Calculated properties

| Formula | Space group | System | experiment | Functional | Remark | Result |
|---|---|---|---|---|---|---|
| TlCu3Sc2S5 | Cmcm | - | - | HSE06 hybrid DFT | - | calculated minimum direct band gap 2.07 eV |
| RuCo₃B₅ | Cmcm, #63 | - | - | r2SCAN meta-GGA | - | D_calc 7.71 g/cm3; formation energy ΔE_cp relative to the most competing phases 157 meV/atom; cohesive energy 5.85 eV per atom; Fermi-level density of states 0.41 per eV per atom |
| LiGeNbO₅(111̄) surface | P2₁/c, #14 | - | - | r2SCAN+rVV10 | - | surface formation energy 1.20 J m⁻² |
| Ti₃CN | C2/m, #12 | - | - | r2SCAN meta-GGA | - | modulus of rigidity (G) 132 GPa; elastic modulus (E) 323 GPa |
| Ag3Cu8AuO6 | P-1 | - | - | r2SCAN+U | - | bulk modulus B 89 GPa |
| Pt₃MgO₆ | R3, #146 | - | - | harmonic phonons in HSE06 (as a correction to r2SCAN's, with PBEsol+U's Born charges) | - | mean phonon wavenumber at the HSE06 level 377 cm^-1; harmonic ZPVE at the HSE06 level 70.1 meV/atom; lowest phonon frequency at cell-doubling wavevectors (HSE06, negative if imaginary) 60 cm^-1; phonon ω_max (HSE06) 663 cm^-1; HSE06 rms displacement of Mg along one axis at 0 K 0.052 angstrom; average force constant of magnesium (HSE06) 125 N/m |
| La2(SeO3)3 | Pnma | - | volume 15.13 Å³/atom (300 K, diffraction) | r2SCAN meta-GGA | - | volume per atom 15.4 Å3/atom |
| AgCa₂I₅ | C2/m, #12 | - | - | r2SCAN with the gap of HSE06, with independent particles | - | extinction coefficient κ of the film at a wavelength of 193 nm 1.02; Re(ñ) of the film at 193 nm 2.19 |
| YSi₂ (yttrium disilicide) | P6/mmm, #191 | - | - | r2SCAN meta-GGA | - | formation enthalpy -0.55 eV per atom |
| La₆Sr₂₁O₂₆ | P1, #1 | - | - | r2SCAN meta-GGA | - | net spin moment 0.00 Bohr magnetons per atom |
| SnGeS₂ | Pmn2₁, #31 | - | - | the Wannier-Mott model (on r2SCAN's masses and permittivity) | by the Wannier-Mott model | calculated exciton binding energy included in the optical gap 0.02 eV |
| Mg₂La₄P₃S₂ | P3̄m1, #164 | - | - | r2SCAN+rVV10 | - | net spin moment 0.00 Bohr magnetons per atom |
| Al₂CaGe₂ | P3̄m1, #164 | - | - | r2SCAN meta-GGA | - | net spin moment 0.00 Bohr magnetons per atom |
| Sr2AuTe | R-3m | - | - | r2SCAN+rVV10, from the Fermi surface | - | mean plasma energy ħω_p 2.60 eV |
| FeTcV₂ | Fm3̄m, #225 | - | - | r2SCAN meta-GGA | - | RMS Fermi velocity v_F,rms 3.99 10⁵ m/s |
| CaIn4Pb5 | P4/mmm | (115) surface | - | r2SCAN meta-GGA | - | surface formation energy 0.38 J m⁻² |
| SnGeTe2 | P21/m | (100) surface | - | r2SCAN meta-GGA | - | surface formation energy 0.19 J m⁻² |
| GaMgON | Pca2₁, #29 | - | - | r2SCANh | without LO-TO splitting | maximum zone-center phonon frequency (no LO-TO splitting) 722 cm^-1 |
| LaTlTeSe | F4̄3m, #216 | - | - | r2SCAN+rVV10 | - | volume per atom 34.2 Å3/atom |
| BaCsP | P4/nmm, #129 | - | - | r2SCAN+rVV10 | - | bulk modulus B 17 GPa |
| ZrScLaBaO₆ | Pc, #7 | - | - | HSE06 hybrid DFT | - | calculated band gap 5.55 eV |
| GaNi₂Hf₂As | I4̄2d, #122 | - | - | r2SCAN meta-GGA | - | modulus of rigidity (G) 86 GPa; elastic modulus (E) 217 GPa |
| LiK₃GeO₄ | P2₁/c, #14 | - | - | r2SCAN meta-GGA | - | modulus of rigidity (G) 19 GPa; elastic modulus (E) 49 GPa |
| AlTaO₄ (aluminum orthotantalate) | C2/m, #12 | - | AlTaO4 (alumotantite, Pbcn): density 7.47 g/cm³ | r2SCAN meta-GGA | - | D_calc 6.41 g/cm3; formation energy ΔE_cp relative to the most competing phases 7 meV/atom; cohesive energy 7.02 eV per atom |
| SnZn₂Cs₄GeTe₈ | Cc, #9 | - | - | r2SCAN+rVV10 | - | modulus of rigidity (G) 7 GPa; elastic modulus (E) 19 GPa |
| NiBa₂O₄ | I4/mmm, #139 | - | - | r2SCAN meta-GGA | - | width of the transparency window above the lowest plasmon 0.00 eV; spectral width of the hyperbolic region 0.23 eV; CIELAB chroma C*_ab 22; CIELAB lightness 56; a* (CIE 1976 L*a*b*) 15; CIELAB b* 16 |
| PdSrO₃ | Pnma, #62 | - | - | r2SCAN+rVV10, without spin-orbit coupling, over all directions | - | m_e* 1.89 mₑ |
| HfSc₂O₅ | C2/c, #15 | - | - | r2SCAN meta-GGA | - | formation enthalpy -3.81 eV per atom |
| Y₃CaTe₃I₂ | R3m, #160 | - | - | r2SCAN+rVV10 | - | smallest principal value of ħω_p 0.20 eV; ω_p,mid/ω_p,max (principal values) 1; total solar absorptance of a smooth, flat surface 60 %; light transmittance τ_v of a layer of thickness 200 nm under daylight illumination 5 %; localized surface plasmon resonance quality factor −ε_1/ε_2 at 555 nm 0.00; reflectance (555 nm) 16 % |
| InY₃N₄ | I4/mmm, #139 | - | - | r2SCAN, without spin-orbit coupling, over all directions | - | m_e* 0.32 mₑ |
| ZnSnN₂ (zinc tin nitride) | P4̄m2, #115 | - | - | r2SCAN+rVV10 | - | volume per atom 13.3 Å3/atom |
| LiBa2C3F | P4/mbm | (101) surface | - | r2SCAN meta-GGA | - | surface formation energy 0.62 J m⁻² |